PET-OMat-S (machine-learned potential) gives Al4NbZr in #216 (biaxially strained by +1% in the (001) plane, cell otherwise fixed) a softest optical mode frequency at q = 0 (negative if unstable) of 126.0 cm-1. r2SCAN meta-GGA predicts that CuMgPdZn in #216 has an average volume per atom of 14.2 Å3/atom. HSE06 hybrid DFT predicts that HfS4Ti in #15 (cell parameters taken from HfZrS4) has a calculated VBM–CBM gap of 1.40 eV. HSE06 hybrid DFT predicts that Rb4CdP2 in R-3m has an elastic stiffness constant C13 of 7.09 GPa, an elastic stiffness constant C33 of 36.20 GPa, an elastic stiffness constant C44 of 4.94 GPa, a ν_VRH of 0.295, a longitudinal sound velocity vl (polycrystalline) of 2.872 km/s and a vt (polycrystal) of 1.550 km/s. r2SCAN meta-GGA gives CsIn2KPb2 in #99 (shear strain of +2.25% between the [100] and [001] directions) an energy difference ΔE with respect to the unstrained lattice of 0.311 meV per atom and a tangential stress of 0.114 GPa. When Li2TiF6 (P42/mnm) is measured, the volume is 10.64 Å³/atom (diffraction). optB86b-vdW predicts that lithium hexafluorotitanate in #162 has an average volume per atom of 10.3 Å3/atom. DFT (PBEsol) predicts that Hf3N4Se2Zr in #8 has an average volume per atom of 14.8 Å3/atom. r2SCAN+rVV10 gives Cu3KP2Rb2 in #166 a ΔHf of -0.36 eV/atom. r2SCAN meta-GGA gives AlHPRb in #186 ((0001)-plane biaxial strain: +1.5%) (remark: without LO-TO splitting) an ω_max(Γ) of 1705 cm-1. r2SCAN meta-GGA predicts that MgY2Zn6 in #164 has an average DOS within approximately ±0.2 eV of the Fermi level of 0.649 states/eV per atom. r2SCAN meta-GGA predicts that Fe4Ir in #87 (under uniaxial strain of +3% in the [110] direction) has a magnetic moment of 2.42 μ_B/atom. DFT (PBEsol) gives Zn6S3Se2Te in P-4m2 an average volume per atom of 21.6 Å3/atom.